Simulation summary

LiBiF4 in I41/a
functional: r²SCAN+rVV10
atomic volume: 12.8 A^3/atom
observed: volume 13.25 Å³/atom (diffraction)